Calculations on CeNi4B (P6/mmm) (spin polarization neglected) with r2SCAN yield a density of 8.64 g/cm³, a cohesive energy of 5.22 eV/atom and a states at Fermi level of 0.788 per eV per atom. In experiments on KCr4O8 (I4/m), the saturation moment per atom is 0.68 μB. With r2SCAN+rVV10, we obtain for KCr4O8 (I4/m) a largest atomic moment of 1.93 μB, a magnetisation of 0.76 T, a size of the spin polarisation at Fermi level of 100 % and a lead of parallel spins over the best other order of 18 meV per magnetic atom. Calculations on SiAs (P6_3/mmc) with r2SCAN yield a volume of 23.9 Å³/atom. With r2SCAN, we obtain for K2Sr2Ir2O9 (P321) a magnetic moment of 0.00 μB/atom. Measurements on SrIn2P2 (P63/mmc) find a volume of 25.86 Å³/atom (90 K, diffraction). Calculations on SrIn2P2 (P6_3/mmc) with r2SCAN+rVV10 yield a volume of 26.1 Å³/atom. Experiment gives LaFeO3 (orthorhombic perovskite, Pnma) a saturation moment per atom of 0.0088 μB (single crystal, in a saturating field, weak ferromagnetic moment of canted antiferromagnet, bulk). With r2SCAN+rVV10, we obtain for rhombohedral LaFeO3 a magnetic moment of 0.00 μB/atom. With PBEsol, we obtain for Co2BeSi (Fm-3m) a magnetic moment of 0.00 μB/atom. With r2SCAN, we obtain for Ca3Be2Si2B12 (I4/mmm) a density of 2.46 g/cm³, an energy above competing phases of 23 meV/atom, a cohesive energy of 5.53 eV/atom and a states at Fermi level of 0.10 per eV per atom. Calculations on Li4Ti3O8 (F222) with r2SCAN+U yield a magnetic moment of 0.00 μB/atom. With r2SCAN+rVV10, we obtain for B3Se2S3I (P2_1/m) a volume of 25.6 Å³/atom. Calculations on CaEuAs (I4/mmm) with r2SCAN yield a density of 5.22 g/cm³, an energy above competing phases of 10 meV/atom, a cohesive energy of 3.54 eV/atom and a states at Fermi level of 0.22 per eV per atom. With r2SCAN, we obtain for ZnHfNb2O8 (P2) a magnetic moment of 0.00 μB/atom. Experimentally, K2CuVSe4 (Fddd) has a volume of 27.39 Å³/atom (293 K, diffraction). With PBE, we obtain for K2CuVSe4 (Fddd) a volume of 28.8 Å³/atom. Calculations on LaLuS3 (Cmcm) with r2SCAN+rVV10 yield a density of 5.83 g/cm³, an energy above competing phases of -11 meV/atom and a cohesive energy of 6.08 eV/atom. With PBE, we obtain for Nb5VSn2 (P-4m2) a density of 8.54 g/cm³, an energy above competing phases of 20 meV/atom, a cohesive energy of 5.97 eV/atom and a states at Fermi level of 1.52 per eV per atom. With r2SCAN, we obtain for Mn2Se2S (P-1) a density of 4.88 g/cm³, an energy above competing phases of 58 meV/atom, a cohesive energy of 3.69 eV/atom and a states at Fermi level of 0.39 per eV per atom. Calculations on FePdF5 (C222_1) with r2SCAN+U yield a volume of 12.8 Å³/atom. Calculations on MnRuO4 (I41md) (element: Mn) with PBEsol+U+V yield a mean U by linear response of 7.83 eV, a mean V to the ligands by linear response of 1.42 eV and a d share of the valence-band top by PBEsol+U+V of 24 %. With HSE06, we obtain for Hg2CdTe3 (R3m) a calculated least direct gap of 0.36 eV. Calculations on spodumene (LiAlSi2O6) with DD-r2SCANH yield a calculated band gap of 9.84 eV. With r2SCAN, we obtain for PbGd2O2 (I4/mmm) a magnetic moment of 0.00 μB/atom. Calculations on Na2Fe(SO4)2 (P-1) with r2SCAN yield a volume of 13.3 Å³/atom. With HSE06, we obtain for La2SnCl2 (P-3m1) a calculated least direct gap of 1.05 eV. Calculations on ZrSnF6 (R-3) with r2SCAN+U, of the electrons alone yield a refractive index of 1.539 and a birefringence of 0.008. With r2SCAN+rVV10, we obtain for alpha-PbSnF4 (P4/nmm) a magnetic moment of 0.00 μB/atom. With HSE06, we obtain for AgTeI (P4_122) a calculated band gap of 1.41 eV. Calculations on Cs3SbS3 (R3m) with HSE06 yield a calculated least direct gap of 3.50 eV. Calculations on LiNi2MnO4 (C2/c) with r2SCAN+U yield a calculated band gap of 1.00 eV. With r2SCAN, we obtain for TlBiP2S6 (P2_1) a density of 4.44 g/cm³, an energy above competing phases of -18 meV/atom and a cohesive energy of 3.32 eV/atom. Calculations on SrZrSiO5 (C2/c) with r2SCAN+rVV10 yield a density of 4.46 g/cm³ and a cohesive energy of 6.85 eV/atom. With r2SCAN, we obtain for Fe11Co3Zn2 (Pm-3m) a largest atomic moment of 2.90 μB, a magnetisation of 2.17 T, a size of the spin polarisation at Fermi level of 54 % and a lead of parallel spins over the best other order of 205.1 meV per magnetic atom. With PBE, we obtain for CaPdPb (P-62m) a magnetic moment of 0.00 μB/atom.